Crystal & Symmetry & System & observed & Theory & Result \\
\hline
Ta2CN & P3m1 & neutral Ta vacancy (next to 3 C and 1 N), 36-atom cell, from the pure elements & - & DFT (r2SCAN) & formation energy 3.19 eV \\
orthorhombic Au3In & Fmmm, orthorhombic & - & - & DFT-PBE & density of states within about 0.4 eV of the Fermi level 0.269 states/eV per atom \\
orthorhombic BaAg2GeSe4 & I222, orthorhombic & - & volume 26.44 Å³/atom (diffraction) & MACE-MPA-0 (machine-learned potential) & volume 27.6 Å³ per atom \\
hcp Ru & - & - & - & optB88-vdW & density of states within about 0.2 eV of the Fermi level 0.866 states/eV per atom \\
CdIrO3 & Cmcm & - & - & MACE-MPA-0 (machine-learned potential) & shear modulus (Hill average) 39.88 GPa; Young's modulus (Hill average) 109.4 GPa; Poisson's ratio (Hill average) 0.371; longitudinal speed of sound in a polycrystal 4.417 km/s; transverse speed of sound in a polycrystal 1.999 km/s; elastic Debye temperature 295.3 K \\
CaZnCd2O4 & P-42m & - & - & DFT-PBE & hole mass (harmonic mean over directions) 0.900 m_e; energy of mixing from ZnCd3O4 and Ca3ZnO4 in the P-43m structure -19.17 meV/atom \\
orthorhombic ordered CuIn0.5Ga0.5O2 & Pmma, orthorhombic & neutral O vacancy (VO) (next to 1 Cu, 2 Ga and 1 In), 32-atom simulation cell, with respect to the elemental phases & - & DFT (r2SCAN) & formation energy 4.02 eV \\
(100)-oriented α-cristobalite-like CO2 surface & P41212, tetragonal & d_slab = 6.0 Å & - & DFT (r2SCAN) & ionization energy 8.98 eV \\
orthorhombic ordered Ge0.5Si0.5O2 & Cmmm, orthorhombic & Ag-for-Si substitution (AgSi), in-plane biaxial strain of -1.5%, (001)-oriented ({001} in the tetragonal setting), 1 of 8 sites doped & - & hybrid DFT (HSE06) & calculated widest gap near the Fermi level 2.796 eV; calculated gap between filled and empty levels 1.490 eV; net spin moment of the cell 1 μB; largest spin moment on one atom 0.328 μB \\
PdNiSi2 & Pmn21 & - & - & RPBE & density of states within about 0.2 eV of the Fermi level 0.291 states/eV per atom \\
(110)-oriented tetragonal AuIn surface & P4/mmm, tetragonal & d_slab = 13.4 Å & - & DFT-PBE & surface energy 0.31 J/m² \\
monoclinic ordered PtS0.4Se1.6 & C2/m, monoclinic & 2D sheet, layer count 1 & - & PBE+D3(BJ) & electron affinity 4.33 eV \\